Calculated properties

[LDA] Fe2CoPtB2 (Fmm2): density = 11.55 g/cm3, mean NN distance = 2.148 Å, unit cell dimension a = 4.321 Å, length of lattice vector b = 7.092 Å, length of lattice vector c = 7.270 Å, mean distance between the platinum site and the 15 closest atoms = 2.521 Å
[PET-OMAD-S (machine-learned potential)] ScAlN2 (P-6m2), on the lattice of GaAlN2 (remark: without LO-TO splitting): highest Γ-point phonon frequency = 848 cm^-1
[PBEsol] Sc2Ni2SnS (R3m), -1% biaxial strain in the (0001) plane (remark: doubtful): electronic density of states near the Fermi level (within about 0.2 eV) = 0.142 states/eV per atom
[MACE-MPA-0 (machine-learned potential)] NaCl-type yttrium phosphide: cell volume per atom = 23 Å^3/atom; vs observed: volume 22.57 Å³/atom (diffraction)